Computed values

| Compound | Symmetry | Case | expt. | Functional | Remark | Calculated band gap [eV] |
|---|---|---|---|---|---|---|
| Ti-Mn compound Ti3Mn | Immm | at 6 GPa | - | DFT (PBEsol) | - | 0.00 |
| V5Ni | P2/m | +1% biaxial strain in the (001) plane | - | DFT (PBEsol) | doubtful: it relaxed to a cell whose proportions differ from the given one's by over 8% | 0.00 |
| Ca-Y-Pd-Ga compound CaYPd4Ga2 | P-6m2 | - | - | SCAN | - | 0.00 |
| calcite CaCO3 | R-3c | at 16 GPa | - | hybrid DFT (HSE06) | - | 7.29 |
| Ba2Cu2STeSe | Cm | +1% equibiaxial strain in (001) | - | M06-2X | - | 4.03 |
| BaSr2Au3O6 | C2/m | - | - | hybrid DFT (HSE06) | doubtful: the run may have ended in a false, metastable or unconverged electronic or spin state | 0.00 |
| Ga3AlAs2Sb2 | Pmm2 | +0.8% equibiaxial strain in (100) | - | TASK | - | 0.78 |
| MgZnO2 | Cmmm | -0.75% biaxial strain in the (001) plane | MgZnO2 (alloy, P63mc): band gap = 4.5 eV (film) | r²SCAN0 | - | 4.78 |
| Cs2Pd2PtSe4 | Fmmm | - | - | DD-r²SCANH | - | 2.13 |
| zircon-type LuPO4 | - | uniaxial strain ∥ [001]: -1.5% | unstrained LuPO4 (I41/amd): optical gap = 8.6 eV (host exciton creation energy) | r²SCAN+D4 | - | 7.02 |
| yttrium scandium indium nitride YScInN3 | P3m1 | -2% equibiaxial strain in (0001) | - | DFT (r2SCAN) | - | 1.37 |
| ScHfRuPt | F-43m | on the lattice of ScHfRuCo | - | hybrid DFT (HSE06) | - | 0.00 |